{"compound": "AgAuS2", "space_group": "C2/m", "system": "+2% uniaxial strain along [100]", "method": "r2SCAN+D3(BJ)", "volume [Å³/atom]": 20.2}
{"compound": "LiCuHfBr6", "space_group": "R3", "system": "+1.5% shear strain between [1-100] and [0001]", "method": "r2SCAN+D3(BJ)", "energy relative to the unstrained cell [meV/atom]": 0.104, "shear stress [GPa]": 0.083}
{"compound": "Na2CaHfTe4", "space_group": "P2/m", "system": "at 4 GPa", "method": "hybrid DFT (HSE06)", "longest distance from Hf to its first shell of neighbours [Å]": 2.905, "change in volume [%]": -9.937}
{"compound": "MnRuSn4", "space_group": "I422", "method": "MS2", "remark": "doubtful: it includes the strain energy of another functional's geometry", "energy of mixing from MnSn2 and RuSn2 in the I4/mcm structure [meV/atom]": -51.90}
{"compound": "Ga3AlSb4", "space_group": "Amm2", "method": "PET-OMAD-S (machine-learned potential)", "remark": "without LO-TO splitting", "highest zone-center phonon frequency [cm-1]": 318}
{"compound": "Sc4LiMg", "space_group": "P-1", "method": "DFT (r2SCAN)", "density [g/cm³]": 2.499, "lattice constant a [Å]": 6.204, "lattice constant b [Å]": 6.206, "lattice constant c [Å]": 8.219}
{"compound": "In2SeBr2Cl2", "space_group": "Fmmm", "method": "r2SCAN+SOC", "hole mass (harmonic mean over directions) [m_e]": 0.447, "energy of mixing from In2SeCl4 and In2SeBr4 in the I4/mmm structure [meV/atom]": -0.847}
{"compound": "15R-zinc(II) sulfide", "system": "+3.6% uniaxial strain along [11-20], other dimensions held", "method": "MACE-MPA-0 (machine-learned potential)", "energy relative to the unstrained cell [meV/atom]": 8.833, "uniaxial stress, positive in tension [GPa]": 3.765}
{"compound": "Fe", "space_group": "Fm-3m", "system": "at 7.5 GPa", "method": "DFT (r2SCAN)", "remark": "doubtful", "bulk modulus [GPa]": 349, "measured": "Fe (bcc, Im-3m) at ambient pressure: bulk modulus = 168.3 GPa"}
{"compound": "ZnInGa", "space_group": "P4/nmm", "method": "DFT-PBEsol", "formation energy [eV/atom]": 0.04}
{"compound": "double perovskite NaLa2TaO6", "system": "+1% uniaxial strain along [100]", "method": "DFT (r2SCAN)", "lowest optical phonon at the zone centre (negative if imaginary) [cm⁻¹]": 60.88, "mean electronic relative permittivity": 4.197, "long-wavelength refractive index (mean over directions)": 2.049}
{"compound": "Mn4CP", "space_group": "I422", "system": "on the lattice of Mn4BC", "method": "DFT-PBEsol", "lowest optical phonon at the zone centre (negative if imaginary) [cm⁻¹]": 197.6}
{"compound": "BaSrAl2Ga2O8", "space_group": "P-3", "system": "+0.5% biaxial strain in the (0001) plane", "method": "DFT-PBEsol", "remark": "without LO-TO splitting", "highest zone-center phonon frequency [cm-1]": 894}
{"compound": "Mg2Au4Se5S3", "space_group": "P1", "method": "DFT-PBEsol", "transverse speed of sound in a polycrystal [km/s]": 1.796, "elastic Debye temperature [K]": 218.7}
{"compound": "Pd4Au4Ge", "space_group": "I4/mmm", "method": "GAM", "lowest optical phonon at the zone centre (negative if imaginary) [cm⁻¹]": 80.89}
{"compound": "manganese aluminium boride MAB phase", "system": "+2% uniaxial strain along [100], other dimensions held", "method": "hybrid DFT (HSE06)", "calculated band gap [eV]": 0.00, "measured": "unstrained Mn2AlB2 (Cmmm): band gap = 0 eV (metallic, no gap)"}